{"formula": "1T-HfSe2", "sg": "P-3m1", "case": "-1.5% uniaxial strain along [11-20]", "experiment": "unstrained HfSe2 (1T, P-3m1): smallest direct gap = 2.02 eV (reflectivity)", "xc": "PBE", "remark": "doubtful: the gap is so narrow that the bands may be crossed or inverted", "calculated smallest direct gap [eV]": 1.132}
{"formula": "Hg4SSeTe2", "sg": "Pm", "xc": "Stillinger-Weber (force field)", "volume [Å³/atom]": 29.9}
{"formula": "barium aluminum zirconium oxide (BaAl2ZrO6)", "sg": "Imm2", "xc": "MACE-MPA-0 (machine-learned potential)", "lowest optical phonon at the zone centre (negative if imaginary) [cm⁻¹]": -204.9}
{"formula": "Mg6SSe3Te2", "sg": "P3m1", "xc": "r²SCAN", "formation energy [eV/atom]": -1.33}
{"formula": "lutetium silver sulfide (LuAgS2)", "sg": "I4_1/amd", "xc": "optB88-vdW", "calculated band gap [eV]": 0.72}
{"formula": "AlBN2", "sg": "Pm", "case": "+1.2% biaxial strain in the (001) plane", "xc": "rev-vdW-DF2", "volume [Å³/atom]": 9.7}
{"formula": "InCuSc2O4", "sg": "P-6m2", "xc": "PBE+U", "volume [Å³/atom]": 13.9}
{"formula": "MnCrP8", "sg": "C2", "xc": "TPSS", "remark": "doubtful: it includes the strain energy of another functional's geometry", "formation energy [eV/atom]": -0.28}
{"formula": "AgAuCuSn intermetallic", "sg": "P3m1", "case": "-2% biaxial strain in the (0001) plane", "xc": "PBEsol", "density of states within about 0.2 eV of the Fermi level [states/eV per atom]": 0.407, "mean Fermi velocity [10⁵ m/s]": 9.145, "mean in-plane stress, positive in tension [GPa]": -2.284}
{"formula": "CsCl-type RuSi", "sg": "Pm-3m", "xc": "r²SCAN", "bulk modulus [GPa]": 283}
{"formula": "NbC", "sg": "P-6m2", "experiment": "NbC (Fm-3m): formation enthalpy = -140.7 kJ/mol (298 K)", "xc": "MACE-MPA-0 (machine-learned potential)", "formation energy [eV/atom]": -0.20}
{"formula": "δ-molybdenum mononitride", "sg": "P6_3mc", "case": "-2.4% biaxial strain in the (0001) plane", "experiment": "unstrained MoN (P63mc): volume = 10.01 Å³/atom (diffraction)", "xc": "PBE", "volume [Å³/atom]": 9.8}